Calculated properties

GGA-PBE predicts that Al2CoFeAs2 (space group R-3m) (+2% biaxial (11-20) strain at constant perpendicular cell length) has an average DOS within approximately ±0.2 eV of the Fermi level of 0.766 states/eV per atom, an electron spin polarization in an energy window around E_F of -43.68 %, a maximum local spin moment of 0.666 μB and a ⟨σ_∥⟩ (tension positive) of 5.083 GPa.

AM05 gives beta-cobalt an average DOS within approximately ±0.2 eV of the Fermi level of 1.116 states/eV per atom, a ⟨v_F⟩ of 3.866 10⁵ m/s, an electron spin polarization in an energy window around E_F of -72.83 % and a maximum local spin moment of 1.689 μB. As measured, Co (cubic close-packed (fcc), nanocrystalline, Fm-3m) has an ordered moment of 1.8 μB (film, 21.6 nm, for Co, 300 K, SQUID magnetometry).

GGA-PBEsol gives Ni3CoSi4 (space group Pm) (+1% [010] uniaxial strain) an average DOS within approximately ±0.2 eV of the Fermi level of 0.283 states/eV per atom.

GGA-PBE predicts that Zn3O2Te (space group Imm2) has an average DOS within approximately ±0.2 eV of the Fermi level of 0.104 states/eV per atom.

GGA-PBE gives WTa3C4 (space group R-3m) (under 5 GPa pressure) an average DOS within approximately ±0.2 eV of the Fermi level of 0.332 states/eV per atom.

GGA-PBEsol predicts that NbTiN2 (space group C2/m) (-1.5% [010] uniaxial strain) has an average DOS within approximately ±0.2 eV of the Fermi level of 0.423 states/eV per atom, an E_strained − E_unstrained of 2.839 meV atom⁻¹ and a uniaxial normal stress (compression negative) of -5.743 GPa.

r²SCAN gives a freestanding sheet of ReMoNb2SeS7 an average DOS within approximately ±0.2 eV of the Fermi level of 0.264 states/eV per atom.

GGA-PBE gives Ni2LaP2 (space group I4/mmm) (ε = +2% along [110], all other strain components zero) an average DOS within approximately ±0.2 eV of the Fermi level of 0.401 states/eV per atom, an E_strained − E_unstrained of 3.818 meV atom⁻¹ and a uniaxial normal stress (compression negative) of 3.952 GPa.

LDA gives GaZn4Ni5 (space group P4/m) (-1.2% [001] uniaxial strain) an average DOS within approximately ±0.2 eV of the Fermi level of 0.501 states/eV per atom.

AM05 gives AgInAu4 (space group R3) (under biaxial strain of -1% in the (0001) plane) an average DOS within approximately ±0.2 eV of the Fermi level of 0.284 states/eV per atom.

GGA-PBE predicts that CoTiGe (space group P-62m) has an average DOS within approximately ±0.2 eV of the Fermi level of 0.805 states/eV per atom, an electron spin polarization in an energy window around E_F of 11.98 % and a maximum local spin moment of 0.275 μB.

GGA-PBE gives ordered Ga0.5Al0.5 (space group P-3m1) (under biaxial strain of +2.4% in the (0001) plane) an average DOS within approximately ±0.2 eV of the Fermi level of 0.391 states/eV per atom and a ⟨σ_∥⟩ (tension positive) of 2.286 GPa.

GGA-PBEsol gives NbMoN2 (space group P-3m1) an average DOS within approximately ±0.2 eV of the Fermi level of 0.382 states/eV per atom and a ⟨v_F⟩ of 6.198 10⁵ m/s.

LDA predicts that TcInAgCl6 (space group R3) has an average DOS within approximately ±0.2 eV of the Fermi level of 0.787 states/eV per atom.

revPBE gives Zn2RuSc (space group Fm-3m) an average DOS within approximately ±0.2 eV of the Fermi level of 1.094 states/eV per atom and a ⟨v_F⟩ of 3.294 10⁵ m/s.

PBE+D3(BJ) predicts that GePbCSn (space group P-4m2) (-0.8% biaxial strain in the (001) plane) (remark: doubtful) has an average DOS within approximately ±0.2 eV of the Fermi level of 0.217 states/eV per atom and an E_strained − E_unstrained of 0.795 meV atom⁻¹.